DFT results

Crystal  Space group  System  Functional  Remark  Result  measured
ordered Ge0.125Si0.875C  #156  -2.25% uniaxial strain along [0001]  PBEsol  -  harmonic mean of the directional hole effective masses 0.831 m₀  -
Hg  #191  +1.6% uniaxial strain along [0001], other dimensions held  PBE+D3  doubtful  mean density of states in a window of roughly ±0.2 eV centred on EF 0.155 states/eV per atom  -
calcium zinc oxide CaZn3O4  #156  -  PBE  -  harmonic mean of the directional hole effective masses 1.004 m₀  -
CoCu3  Cmmm  +3% biaxial strain in the (001) plane, other dimensions held  PBEsol  -  largest atomic spin magnetic moment 1.422 μ_B; strain energy 22.95 meV/atom; average of the two in-plane principal stresses (tension taken as positive) 10.49 GPa  -
Ti2PdAg intermetallic  #25  -  MACE-MPA-0 (machine-learned potential)  -  K0 130 GPa  -
Cu2CoAg intermetallic  #47  -  PBEsol  -  mean density of states in a window of roughly ±0.2 eV centred on EF 0.952 states/eV per atom; spin polarization near EF -67.93 %; largest atomic spin magnetic moment 1.594 μ_B  -
hafnium tantalum nitride Hf3Ta5N8  #25  -  WC  doubtful: it includes the strain energy of another functional's geometry  enthalpy of formation -1.7 eV per atom  -
Sb2SSeI2  #31  -  PBE+D3(BJ)  -  a-axis lattice constant 4.081 Å; length of lattice vector b 8.548 Å; unit-cell edge length c 10.25 Å; D_calc 5.649 g/cm3; average nearest-neighbor distance 2.764 Å; shortest center-to-vertex distance in the S coordination polyhedron 2.507 Å  -
ordered ZnS0.5Te0.5  #115  -1% biaxial strain in the (001) plane  PET-OMAD-S (machine-learned potential)  -  cell volume per atom 23 A^3/atom  -
ordered Ga0.6Al0.4P0.4As0.6  #160  -  MACE-MPA-0 (machine-learned potential)  -  cell volume per atom 22 A^3/atom  -
cadmium mercury telluride Cd2HgTe3  #119  -  r2SCAN+rVV10  -  cell volume per atom 35 A^3/atom  -
ordered Zn0.5Hg0.5S0.5Se0.5  #160  -1% biaxial strain in the (0001) plane  Stillinger-Weber (force field)  -  cell volume per atom 24 A^3/atom  -
HoCoCd2Ga3  P-4m2  -1.5% biaxial strain in the (001) plane  MACE-MPA-0 (machine-learned potential)  -  strain energy 3.422 meV/atom; average of the two in-plane principal stresses (tension taken as positive) -1.930 GPa  -
WPI  P-6m2  -  LDA  -  elastic stiffness coefficient c33 184.0 GPa; elastic stiffness coefficient c44 41.90 GPa  -
2H-WSe2  -  -  GW (G₀W₀@PBE)  doubtful  calculated electronic band gap 1.5 eV  band gap = 1.2 eV (2H, bulk, indirect)
indium aluminum phosphide In5AlP6  #6  -  mBJ  -  harmonic mean of the directional hole effective masses 0.274 m₀  -
Ni9Al2Ge  P4/mmm  +0.75% biaxial strain in the (100) plane  PBEsol  -  unit-cell edge length c 10.65 Å; D_calc 8.254 g/cm3; average nearest-neighbor distance 2.484 Å; shortest center-to-vertex distance in the Ni coordination polyhedron 2.482 Å; longest Ni–X distance (X = first-shell neighbor) 2.517 Å; ε⊥ (normal to the (100) plane) -0.920 %  -
ilmenite-type MgGeO3  -  on the lattice of MgTiO3  PET-OMat-S (machine-learned potential)  -  K0 132 GPa  unstrained MgGeO3 (ilmenite, R-3): bulk modulus = 187 GPa
Ir2PtCuAl8  C222  +1.2% uniaxial strain along [001]  PBEsol  -  a-axis lattice constant 5.219 Å; length of lattice vector b 8.409 Å; unit-cell edge length c 8.542 Å; D_calc 7.609 g/cm3; average nearest-neighbor distance 2.584 Å; shortest center-to-vertex distance in the Pt coordination polyhedron 2.586 Å  -
rock-salt PbSe  #225  at 1 GPa  vdW-DF2  -  cell volume per atom 33 A^3/atom  PbSe (Fm-3m) at ambient pressure: volume = 28.71 Å³/atom (diffraction)
cesium vanadium molybdenum oxide CsVMo2O8  #164  at 2 GPa  PW91  -  calculated electronic band gap 0.0 eV  -
TaW6 intermetallic  #69  +2% biaxial strain in the (010) plane  PBE  -  mean density of states in a window of roughly ±0.2 eV centred on EF 0.397 states/eV per atom; strain energy 17.91 meV/atom; average of the two in-plane principal stresses (tension taken as positive) 8.877 GPa  -
zinc-blende BN  -  -  HSE06  -  calculated electronic band gap 5.8 eV  band gap = 6.5 eV (cubic, 300 K)
NbV2In intermetallic  #40  +1.5% biaxial strain in the (001) plane, other dimensions held  revTPSS  -  mean density of states in a window of roughly ±0.2 eV centred on EF 1.329 states/eV per atom  -